Formula & Space group & Case & lab value & Theory & Theoretical band gap [eV] \\
\hline
GaAlO3 & R3m & +1.6% biaxial strain in the (11-20) plane & GaAlO3 (alloy, R-3c): band gap 6.45 eV (film, XPS energy-loss onset) & HSE06@PBE & 4.57 \\
Cs2PdAuF6 & No. 225 & - & - & BLYP & 0.00 \\